Calculated properties

With PBEsol, we obtain for Ta$_2$W$_3$Ge$_5$Si$_5$ (Cm, #8) an average DOS within approximately ±0.4 eV of the Fermi level of 0.248 states/eV per atom.

Calculations on a sheet of SnSe with LDA yield an average nearest-neighbor distance of 2.795 angstrom, a vertical distance between the top and bottom atoms of 2.420 angstrom, a unit-cell edge length a of 5.038 angstrom and a ⟨d$_{NN}$⟩ (Se site, 4-fold coordination) of 2.795 angstrom.

Calculations on Mg3Zn5S4Se4 (Pm) (+1.5% uniaxial strain along [010]) with HSE06@PBE yield a calculated minimum direct band gap of 2.964 eV.

Calculations on SnGe$_3$O$_8$ (Immm, #71) with PBE+D3 yield a calculated minimum direct band gap of 0.984 eV.

Measurements on FeCl3 (R-3) find a volume of 23.12 Å³/atom (diffraction). With PBEsol, we obtain for FeCl$_3$ (ferric chloride) (Pm$\bar{3}$m, #221) a V/N of 26 A^3/atom.

Calculations on WMoS$_4$ (R3m, #160) (-1.5% uniaxial strain along [1-100]) with PBE+D3(BJ) yield a unit-cell edge length a of 3.122 angstrom, a c lattice constant of 36.17 angstrom, a D$_{calc}$ of 6.596 g/cc, an average nearest-neighbor distance of 2.391 angstrom, a shortest center-to-vertex distance in the W coordination polyhedron of 2.395 angstrom and a longest W–neighbour distance in the first coordination sphere of 2.408 angstrom.

Calculations on TiMoAgCu2 (I4mm) with MACE-MPA-0 (machine-learned potential) (remark: without LO-TO splitting) yield an ω$_{max}$(Γ) of 207 cm⁻¹.

With MACE-MPA-0 (machine-learned potential), we obtain for Rh$_2$Cu (I4/mcm, #140) (+0.5% biaxial strain in the (100) plane) a V/N of 14 A^3/atom.

Calculations on KSbV$_2$O$_8$ (R$\bar{3}$, #148) with PBE yield a minimum optical phonon frequency ω$_{min}$ at the Γ point (imaginary modes negative) of 40.80 cm⁻¹.

Calculations on Ni$_7$AuIn$_4$ (P$\bar{6}$m2, #187) (at 8 GPa) with PBEsol yield a V/N of 14 A^3/atom.

With PBE, we obtain for Mo$_6$SbSe$_8$ (R$\bar{3}$, #148) (on the lattice of Mo6SbS8) a calculated electronic band gap of 0.0 eV.

When unstrained ScAlO3 (Pnma) is measured, the volume is 9.30 Å³/atom (diffraction). With PET-OMat-S (machine-learned potential), we obtain for ScAlO$_3$ (scandium aluminate) (R3c, #161) (-1.6% biaxial strain in the (0001) plane) a V/N of 10 A^3/atom.